Relaxed structures from a DFT study of Cd on Al's site in MgAl2O4 (Fd-3m)

They can include metastable forms and reference structures, such as a clean host or a free molecule. Learned potentials proposed many of the starting structures, and made any amorphous part.

A periodic cell (Al23CdMg12O48, net moment 1 μB), relaxed in DD-RSH-CAM with forces of up to 0.13 eV/Å left:
84
Lattice="-8.0847 -4.0424 4.0424 -4.0424 4.0424 8.0847 -4.0424 8.0847 -4.0424" pbc="T T T"
Al -6.059 8.079 -2.016
Al -3.996 6.092 -1.927
O -5.922 6.166 -1.911
O -9.959 3.944 -0.127
O -5.962 7.964 -0.118
Al -2.014 2.02 0.009
Al -8.053 4.041 -0.029
O -7.957 5.906 0.047
Al -6.06 6.064 0
O -4.163 6.22 -0.048
O -3.92 1.896 0.124
O -6.159 4.163 0.117
Mg -7.074 1.007 1.019
Mg -11.143 5.007 0.983
Mg -7.079 9.098 0.979
O -3.924 0.106 1.909
O -2.134 1.9 1.913
O -10.167 1.96 1.946
O -7.962 4.147 1.874
Al -8.124 6.033 1.926
O -6.198 5.961 1.91
O -8.285 7.884 1.862
Al -4.04 2.021 2.021
Al -6.061 4.048 2.016
Al -10.072 0.042 2.101
O -5.945 2.141 2.129
O -4.154 3.936 2.132
O -10.038 6.125 2.097
O -8.184 -0.113 2.158
O -12.243 3.937 2.168
Mg -5.053 -1.009 3.036
Mg -5.026 7.06 3.019
Mg -9.062 3.078 3.059
O -8.201 -1.93 3.918
O -4.158 2.145 3.918
O -5.946 3.932 3.926
O -8.267 5.988 3.853
O -10.181 7.901 3.851
O -9.945 -0.118 3.977
Al -8.081 0 4.042
Al -6.064 2.023 4.032
Al -4.037 4.043 4.034
Al -10.174 6.01 4.001
Cd -8.081 8.084 4.043
O -6.218 0.117 4.106
Al -12.153 4.044 4.07
O -7.962 1.929 4.166
O -10.247 4.139 4.169
O -12.054 5.924 4.164
O -5.982 8.268 4.232
O -7.896 10.182 4.231
Mg -11.11 1.008 5.048
Mg -7.056 5.03 5.072
Mg -11.137 9.108 5.064
O -7.981 0.113 5.926
O -6.166 1.891 5.947
O -3.927 4.157 5.942
O -10.204 5.962 5.929
Al -6.093 -0.041 5.983
O -12.009 4.171 5.971
Al -8.082 2.017 6.063
Al -10.103 4.046 6.069
Al -12.123 6.063 6.063
O -9.991 2.138 6.184
O -8.194 3.927 6.184
O -14.043 6.165 6.198
O -5.954 6.194 6.179
O -12.24 7.955 6.156
O -7.879 8.284 6.223
Mg -9.09 -1.008 7.065
Mg -5.066 3.055 7.054
Mg -9.085 7.07 7.106
O -8.197 2.138 7.969
O -9.989 3.933 7.974
O -12.195 6.203 7.963
Al -10.103 2.021 8.084
Al -8.084 4.041 8.092
Al -14.074 6.117 8.126
O -10.217 0.109 8.196
O -12.008 1.904 8.2
O -6.175 4.152 8.201
O -10.214 1.905 9.985
Al -10.103 -0.003 10.1
Al -12.123 2.025 10.106

A periodic cell (Al23CdMg12O48, charge +1, net moment 2 μB), relaxed in DD-RSH-CAM:
84
Lattice="-8.0847 -4.0424 4.0424 -4.0424 4.0424 8.0847 -4.0424 8.0847 -4.0424" pbc="T T T"
Al -4.005 6.133 -1.95
O -5.918 6.172 -1.914
O -9.963 3.948 -0.118
O -4.157 6.196 -0.08
O -5.959 7.961 -0.116
Al -2.022 2.023 0.005
Al -8.056 4.042 -0.028
Al -6.062 6.064 0
O -3.925 1.905 0.117
O -6.164 4.166 0.115
O -7.966 5.931 0.08
Mg -7.061 1.01 1.016
Mg -11.143 5.032 0.982
Mg -7.043 9.129 0.971
O -3.925 0.108 1.906
O -10.186 1.94 1.939
O -2.139 1.906 1.909
O -7.965 4.137 1.88
Al -8.117 5.994 1.95
O -6.205 5.955 1.913
Al -2.025 0.005 2.018
Al -4.04 2.021 2.021
Al -6.056 4.038 2.024
O -8.254 7.91 1.957
Al -10.038 0.036 2.087
O -5.942 2.137 2.133
O -4.156 3.934 2.136
O -10.022 6.145 2.103
O -8.178 -0.106 2.152
O -12.243 3.948 2.162
Mg -5.056 -1.01 3.02
Mg -5.011 7.04 3.003
Mg -9.065 3.053 3.06
O -8.208 -1.912 3.917
O -9.973 -0.106 3.947
O -4.156 2.138 3.925
O -5.946 3.924 3.931
O -8.257 5.996 3.868
O -10.167 7.91 3.871
Al -8.083 0 4.042
Al -6.058 2.019 4.037
Al -4.037 4.042 4.039
Al -10.175 5.994 4.008
Cd -8.083 8.085 4.042
O -6.193 0.106 4.137
Al -12.152 4.042 4.07
O -7.958 1.912 4.167
O -10.245 4.136 4.16
O -12.045 5.931 4.159
O -5.998 8.259 4.213
O -7.908 10.173 4.216
Mg -11.109 1.01 5.064
Mg -7.041 5.017 5.084
Mg -11.154 9.13 5.082
O -7.988 0.106 5.932
O -3.929 4.161 5.947
O -10.212 5.955 5.92
Al -6.127 -0.036 5.997
O -6.168 1.876 5.957
O -12.01 4.166 5.961
Al -8.088 2.019 6.067
Al -10.101 4.038 6.069
Al -12.125 6.064 6.063
O -7.911 8.259 6.127
O -9.992 2.137 6.183
O -8.194 3.924 6.179
O -14.039 6.172 6.207
O -5.955 6.208 6.17
O -12.24 7.961 6.165
Mg -5.082 3.068 7.043
Mg -9.105 -1.01 7.069
Mg -9.122 7.04 7.113
O -8.2 2.138 7.969
O -9.989 3.934 7.969
O -12.205 6.196 7.967
Al -10.104 2.021 8.085
Al -8.086 4.042 8.088
Al -14.075 6.133 8.119
O -10.219 0.108 8.2
O -12.008 1.905 8.2
O -6.177 4.161 8.195
O -10.216 1.906 9.986
Al -10.107 0.005 10.1
Al -12.119 2.023 10.102
